First-principles data

MgSnN2 (Ima2); DFT (PBE); volume 17 Å³/atom
ordered In$_{0.5}$Al$_{0.5}$N (P3m1), uniaxially strained by +1.5% along [0001]; PBE0@PBE; calculated band gap 2.3 eV [experiment: In0.5Al0.5N (alloy, wurtzite, P63mc): optical gap = 2.56 eV (film, sputtered on sapphire, degenerate n-type 10^20-10^21 cm-3, Burstein-Moss shifted)]
ordered Si$_{0.5}$Sn$_{0.5}$ (Pmma), +1.5% (001) biaxial strain; PET-MAD-S 1.6 (machine-learned potential); lowest optical phonon at the zone centre (negative if imaginary) 76.67 cm⁻¹
SiIn (P63mc); DFT (PBE); volume 27 Å³/atom
yttrium orthotantalate (YTaO$_{4}$) (P2$_{1}$), +1% (010) biaxial strain; DFT (PBE); lattice constant a 5.252 Å; lattice constant b 5.186 Å; lattice constant c 5.482 Å; density 7.497 g/cm³; mean distance to the nearest neighbour 2.045 Å; shortest distance from Ta to its first shell of neighbours 1.952 Å [experiment: unstrained YTaO4 (phase not stated): density = 7.5 g/cm³ (Nb-activated phosphor)]
ordered ZnSe$_{0.5}$Te$_{0.5}$ (P3m1), ε$_{biax}$ = +1.5% in the (11$\bar{2}$0) plane, all other strains zero; DFT-LDA; calculated smallest direct gap 0.308 eV [experiment: unstrained ZnSe0.5Te0.5 (alloy, F-43m): band gap = 2.3 eV]
lithium scandium manganese oxide (LiScMn$_{2}$O$_{4}$) (Pmmm); DFT (PBE); volume 11 Å³/atom
Ti-W compound TiW (Cmmm); DFT-LDA; volume 15 Å³/atom
CdHg3Te4 (P-43m); r2SCAN meta-GGA; shear modulus (Hill average) 13.40 GPa; Young's modulus (Hill average) 36.15 GPa; elastic constant C11 50.10 GPa; elastic constant C12 34.67 GPa; elastic constant C44 19.40 GPa; Poisson's ratio (Hill average) 0.349
tin platinum telluride (SnPt$_{2}$Te$_{6}$), two-dimensional structure; DFT-LDA (remark: doubtful: it includes the strain energy of another functional's geometry); formation energy -0.2 eV/atom
ordered Hf$_{0.25}$Zr$_{0.5}$Ti$_{0.25}$S$_{2}$ (P3m1); rev-vdW-DF2; formation energy -1.6 eV/atom
La3RuAl2O9 (P4/mmm); DFT (PBEsol); density of states within about 0.4 eV of the Fermi level 0.193 states/eV per atom
rock salt gallium monophosphide; GFN1-xTB (tight binding) (remark: without LO-TO splitting); highest zone-center phonon 130 cm-1 [experiment: GaP (F-43m): highest zone-centre phonon = 366 cm⁻¹ (300 K, infrared reflectivity)]
ordered Zr$_{0.2}$Ti$_{0.8}$N (I4/m), uniaxially strained by +1.2% along [100]; DFT (PBE); lattice constant c 4.338 Å; density 5.718 g/cm³; mean distance to the nearest neighbour 2.109 Å; shortest distance from Ti to its first shell of neighbours 2.083 Å; longest distance from Ti to its first shell of neighbours 2.212 Å; mean transverse strain -0.238 %
ScAlN2 (P3m1), at 15 GPa; DFT (PBEsol) (remark: doubtful); birefringence (extraordinary less ordinary index) 0.133
Cs2TaNbO6 (P4/mmm); r2SCAN meta-GGA; electron effective mass 0.43 m_e
tungsten vanadium chromium nitride (W$_{2}$VCrN$_{4}$) (Pmm2), uniaxially strained by -1% along [100]; DFT (PBE); density of states within about 0.4 eV of the Fermi level 0.550 states/eV per atom; energy relative to the unstrained cell 1.500 meV/atom; uniaxial stress, positive in tension -5.034 GPa
ScInSTe$_{2}$, two-dimensional structure, ε$_{biax}$ = -2% in plane; DFT (PBEsol); energy relative to the unstrained cell 8.468 meV/atom; mean in-plane stress, positive in tension -2.327 N/m
barium lead titanium oxide (BaPbTi$_{2}$O$_{6}$) (Pmm2); HSE06 hybrid DFT; calculated band gap 3.3 eV
molybdenum chromium nitride (Mo$_{3}$CrN$_{4}$) (P2/m), +2% (001) biaxial strain; PET-OMat-S (machine-learned potential); energy relative to the unstrained cell 11.80 meV/atom; mean in-plane stress, positive in tension 9.326 GPa
rock-salt SnTe (Fm-3m), at 1.5 GPa; DFT (PBEsol); melting point 978.8 K [experiment: SnTe (NaCl type, Fm-3m) at ambient pressure: melting point = 1078 K]
moly disulfide (MoS$_{2}$), two-dimensional structure, uniaxial strain ε$_{xx}$ = +2%, x ∥ shortest lattice vector; GFN1-xTB (tight binding); calculated smallest direct gap 1.337 eV
ordered Sn$_{0.4}$Ge$_{0.6}$Te (C2/m); MACE-MPA-0 (machine-learned potential); bulk modulus 43 GPa
copper tin molybdenum sulfide (Cu$_{2}$SnMoS$_{6}$) (R3); RPBE (remark: doubtful: it includes the strain energy of another functional's geometry); formation energy -0.2 eV/atom
Re$_{3}$S$_{5}$Se, two-dimensional structure; DFT (PBEsol) (remark: doubtful); work function 4.2 eV
beta-nickel monoaluminide, +1.6% (110) biaxial strain; DFT (PBEsol) (remark: without LO-TO splitting); highest zone-center phonon 308 cm-1
cristobalite-type boron arsenate (I$\bar{4}$), ε$_{biax}$ = +1.5% in the (110) plane, all other strains zero; PET-OMat-S (machine-learned potential); energy relative to the unstrained cell 2.320 meV/atom; mean in-plane stress, positive in tension 2.034 GPa
Li2BiNbO6 (R3); DFT (PBEsol); electron effective mass 0.75 m_e
tin hafnium zirconium oxide (Sn$_{3}$HfZr$_{2}$O$_{9}$) (Cmmm); DFT (PBEsol); density 6.809 g/cm³; mean distance to the nearest neighbour 2.152 Å; lattice constant a 5.851 Å; lattice constant b 17.61 Å; lattice constant c 4.076 Å; mean distance from the Sn site to its first shell of neighbours 2.881 Å
AsSbSeTe2 (R3m); PET-MAD-S 1.6+D3(BJ) (machine-learned potential); shear modulus (Hill average) 16.94 GPa; Young's modulus (Hill average) 42.86 GPa; elastic constant C11 70.27 GPa; elastic constant C12 21.21 GPa; elastic constant C13 19.19 GPa; elastic constant C33 33.16 GPa
TiVO4 (Pmn21); DFT (PBEsol); volume 11 Å³/atom
tin(II) oxide (SnO) (Cmce), Cmc2₁ starting structure; r2SCAN+rVV10; volume 18 Å³/atom [experiment: SnO (P4/nmm): volume = 17.48 Å³/atom (diffraction)]